First-principles data

[r²SCAN+rVV10] benitoite-type BaSi₄O₉, Be at the Si position (4-fold site), on 1 of 8 sublattice sites: calculated widest gap near the Fermi level = 3.928 eV, calculated gap between filled and empty levels = 0.223 eV
[GGA-PBEsol] KPdH in Cmcm, neutral K vacancy, 36-atom cell: calculated widest gap near the Fermi level = 0.940 eV, calculated gap between filled and empty levels = 0.000 eV
[DD-PBE0] trigonal Hf₂CN₄ in P3̄m1, #164, Bi at the Hf position, on 1 of 8 sublattice sites (remark: doubtful: the moment doesn't fit the electron count, so bands are partly filled on this k-mesh): calculated widest gap near the Fermi level = 2.379 eV, calculated gap between filled and empty levels = 0.000 eV, net spin moment of the cell = 0.750 μB, largest spin moment on one atom = 0.112 μB
[HSE] monoclinic CaSr₂BaTe₄ in P2/m, #10, Se at the Te position (next to 1 Ba, 2 Ca and 3 Sr), on 1 of 16 sublattice sites: calculated widest gap near the Fermi level = 2.373 eV, calculated gap between filled and empty levels = 2.373 eV
[r²SCAN0] rhombohedral ZnMg₅O₆ in R32, #155: calculated widest gap near the Fermi level = 5.587 eV, calculated gap between filled and empty levels = 5.587 eV
[HISS] trigonal Ga₂In₆Te₃Se₅ in P3m1, #156: calculated widest gap near the Fermi level = 0.655 eV, calculated gap between filled and empty levels = 0.655 eV
[PBEsol0] monoclinic Al₂In₅As₄Sb₃ in Cm, #8: calculated widest gap near the Fermi level = 0.821 eV, calculated gap between filled and empty levels = 0.821 eV
[DD-RSH-CAM] double perovskite PtLa₂MgO₆, Cu at the Mg position, on 1 of 4 sublattice sites: calculated widest gap near the Fermi level = 4.907 eV, calculated gap between filled and empty levels = 4.907 eV, net spin moment of the cell = 1 μB, largest spin moment on one atom = 0.904 μB
[HSE] rhombohedral H₄MnAs₃NS₆ in R3, #146, O at the N position, on 1 of 4 sublattice sites (remark: doubtful: the k-mesh, or the interpolation on it, may be too coarse): calculated widest gap near the Fermi level = 2.285 eV [expt.: undoped H4MnAs3NS6 (R3): band gap 2.08 eV (optical absorption edge)]
[DSH] trigonal AlGaPAs in P3m1, #156: calculated widest gap near the Fermi level = 2.192 eV, calculated gap between filled and empty levels = 2.192 eV
[HSE] tetragonal In₂CuAsTe₂ in I4̄m2, #119, neutral As vacancy, 30-atom host supercell: calculated widest gap near the Fermi level = 0.547 eV, calculated gap between filled and empty levels = 0.000 eV
[evGW@r²SCAN] triclinic Zn₂Cd₅STe₆ in P1, #1, neutral S antisite on the Te site (site 1 of 6), 28-atom host supercell: calculated widest gap near the Fermi level = 1.573 eV, calculated gap between filled and empty levels = 1.573 eV
[r²SCAN0] In2Al4P5As in P3m1, neutral As-on-P antisite (site 4 of 5), 48-atom cell: calculated widest gap near the Fermi level = 2.952 eV, calculated gap between filled and empty levels = 2.952 eV
[rVV10] hexagonal MoW₃S₆Se₂ in P6̄m2, #187, neutral W vacancy (next to 6 S), 36-atom host supercell: calculated widest gap near the Fermi level = 0.452 eV, calculated gap between filled and empty levels = 0.452 eV
[SCAN0] monoclinic Pb₇S₅SeTe in Cm, #8, neutral S vacancy (site 3 of 5), 42-atom host supercell: calculated widest gap near the Fermi level = 1.338 eV, calculated gap between filled and empty levels = 1.338 eV
[HSE] pyrite-type GeN₂: calculated widest gap near the Fermi level = 3.870 eV, calculated gap between filled and empty levels = 3.870 eV